Simulation summary

Formula, Space group, Case, Functional, Result, experimental value
calcium titanate-type MgAl₂O₄, -, -, DFT-r2SCAN, bulk modulus 218 GPa, "bulk modulus = 204 GPa (powder, X-ray diffraction in a helium-loaded diamond anvil cell)"
In3AlN4, Pmn21, start: r²SCAN, G0W0@r²SCAN, least direct gap by G0W0 from r2SCAN 1.75 eV; excess of the least direct gap over the band gap by G0W0 from r2SCAN 0.00 eV, -
K₂HfS₃, "Cmc2₁, #36", -, DFT-r2SCAN, formation energy -1.7 eV/atom, -
Rb₂KWO₃F₃, "Fmm2, #42", -, DFT-r2SCAN, formation energy -2.7 eV/atom, -